Simulation summary

* perovskite GdScO₃: r2SCAN magnetic moment 1.40 μB per atom
* TiReFeCo(110) slab [P4mm, tetragonal], 8.3 Å slab: LDA (remark: doubtful) magnetic moment 0.24 μB per atom
* D019 Fe₃Ga(0001) slab [P6₃/mmc, hexagonal], 4.1 Å slab: PBEsol magnetic moment 1.80 μB per atom
* Gd₂BiO₂(101) slab [I4/mmm, tetragonal], 7.4 Å slab: PBEsol magnetic moment 2.79 μB per atom
* CoFe [P2₁/m, monoclinic]: PBE magnetic moment 2.21 μB per atom; vs observed: CoFe (phase not stated): saturation moment per atom 2.4 μB (293 K)
* CoI2 [P-3m1]: LDA (VWN) magnetic moment 0.34 μB per atom
* RuFe(110) slab [Pm3̄m, cubic], 10.5 Å slab: PBE magnetic moment 1.59 μB per atom
* perovskite YTiO₃ [Pnma, orthorhombic]: r2SCAN+rVV10 magnetic moment 0.20 μB per atom; vs observed: saturation moment per atom 0.16 μB (orthorhombic GdFeO3-type perovskite, single crystal, magnetometry)